First-principles data

Experimentally, Fe (Fm-3m) has a volume of 11.58 Å³/atom (diffraction). When Fe (space group Fm-3m) is calculated with GGA-PBEsol (remark: doubtful), the V/N is 9.9 Å3/atom.
We ran DFT-LDA on InBN2 (space group P-62m) and found that its conduction-band effective mass is 0.24 m_e.
We ran DFT-LDA on PtFeNiAl (space group F-43m) and found that its net magnetic moment μ is 0.80 μB per atom.
When SiC (F-43m) is measured, the smallest direct gap is 6.0 eV (3C, 298 K). When 3C-SiC is calculated with AM05, the calculated minimum direct band gap is 4.449 eV.